At the GGA-PBEsol level, K2PbBrF6 (Fm-3m, no. 225) shows a ΔE_f of -1.93 eV per atom.
At the GGA-PBEsol level, yttrium copper titanium oxide (YCuTi2O6) (Pmn21, no. 31) shows a harmonic average of the effective mass of holes over crystal directions of 3.841 m_0.
At the GGA-PBE level, platinum germanide (Pt2Ge) (P63/mmc, no. 194) shows an atomic volume of 16.0 A^3/atom.
According to LDA, vacancy-ordered double perovskite Cs2SnCl6 (Fm-3m) (+0.8% uniaxial strain along [001]) has an E_strained − E_unstrained of 0.105 meV/atom and a uniaxial stress (tension positive) of 0.151 GPa.
According to GGA-PBEsol, LiBiSeTe (Pmn21, no. 31) (+2% uniaxial strain along [001]) has an average electron effective mass of 0.29 m_0.
At the rigid-ion Morse (force field) level, BaSrTi2O6 (P4mm) (+1.6% uniaxial strain along [110]) (remark: doubtful) shows an E_strained − E_unstrained of 2.336 meV/atom and a uniaxial stress (tension positive) of 3.716 GPa.
Experimentally, SiC (P63mc) at ambient pressure has a volume of 10.34 Å³/atom (diffraction). According to Vashishta (force field), 2H-SiC (at 10 GPa) has an atomic volume of 9.8 A^3/atom.
At the rev-vdW-DF2 level, cadmium tin oxide (CdSnO2) (P4mm, no. 99) (at 1 GPa) shows a computed smallest direct gap of 1.118 eV.
At the GGA-PBE level, La2MoFeGe2 (P-4m2) shows a D(E) averaged from about 0.2 eV below to about 0.2 eV above E_F of 1.031 states/eV per atom, a spin polarization P close to the Fermi level of -20.62 % and a highest spin moment of any atom of 2.354 μB.
According to GGA-PBEsol, LaMnPS (P4/nmm, no. 129) (at 4 GPa) has a unit-cell parameter a of 3.757 Å, a unit-cell edge length c of 9.837 Å, a ρ_calc of 6.143 g/cm3, an average nearest-neighbor distance of 2.530 Å, a shortest bond length from La to its first coordination sphere of 2.898 Å and a distance from La to its farthest first-shell neighbor of 3.299 Å.
At the LDA+U level, Sr2TiNbO6 (P4/mmm) (+1.6% uniaxial strain along [110]) shows a D(E) averaged from about 0.2 eV below to about 0.2 eV above E_F of 0.197 states/eV per atom.
According to LDA, lead cadmium chloride (Pb2CdCl6) (I4/mmm, no. 139) (remark: doubtful) has an average electron effective mass of 0.26 m_0.